Calculated properties

L-SbOF / DFT (r2SCAN) / V/N 17.7 A^3/atom; vs observed: volume 16.62 Å³/atom (diffraction)
Sr₂PtH₆ in I4/mmm / DFT (r2SCAN) / V/N 12.6 A^3/atom
Hf₂CoCuSn₂ in P3m1 / DFT (r2SCAN) / V/N 18.2 A^3/atom
Na₄GeO₄ in P1, NM calculation / DFT (r2SCAN) / V/N 14.4 A^3/atom